{"compound": "SnGe", "space_group": "Cm", "method": "HSE06", "calculated E_gap [eV]": 0.00}
{"compound": "YHf2NbO8", "space_group": "I-4", "system": "constrained to the ScHf2NbO8 lattice", "method": "HSE06", "calculated E_gap [eV]": 5.08}
{"compound": "TiPt6Pd", "space_group": "P4/mmm", "system": "(001) biaxial strain, ε = +1%", "method": "LDA", "calculated E_gap [eV]": 0.00}
{"compound": "Pb4SnTe5", "space_group": "R-3m", "method": "PBEsol", "calculated E_gap [eV]": 0.47, "experimental value": "Pb0.8Sn0.2Te (alloy, Fm-3m): band gap = 0.21 eV (300 K, p-type, near-surface region, from extrapolation of capacitance curve, electrolyte capacitance-voltage)"}
{"compound": "InSbSe", "space_group": "Pm", "method": "DSH", "calculated E_gap [eV]": 1.65}
{"compound": "Cs2AgRhH6", "space_group": "P-3m1", "method": "HISS", "calculated E_gap [eV]": 4.07}
{"compound": "Mg2CdZnO4", "space_group": "P-4m2", "system": "-0.5% uniaxial strain along [001]", "method": "r²SCAN+D3(BJ)-ATM", "calculated E_gap [eV]": 1.86}
{"compound": "kotulskite (PdTe)", "space_group": "P63/mmc", "system": "-2.25% uniaxial strain along [0001]", "method": "PBEsol+DMFT", "calculated E_gap [eV]": 0.00, "experimental value": "unstrained PdTe (NiAs type, P63/mmc): band gap = 0 eV (a metal, no gap)"}
{"compound": "RbAlGeBr6", "space_group": "P312", "method": "r2SCAN", "calculated E_gap [eV]": 3.61}
{"compound": "MgCu2SiS4", "space_group": "I-42m", "system": "(001) biaxial strain, ε = +2.25%", "method": "ωB97X", "calculated E_gap [eV]": 7.64, "experimental value": "unstrained MgCu2SiS4 (Pmn21): band gap = 3.2 eV (powder, UV/Vis/NIR diffuse reflectance)"}
{"compound": "CaYSbS", "space_group": "R3m", "method": "LDA (VWN)", "calculated E_gap [eV]": 0.00}
{"compound": "Na2Rb2SSe", "space_group": "P4mm", "method": "evGW0@r²SCAN", "calculated E_gap [eV]": 3.11}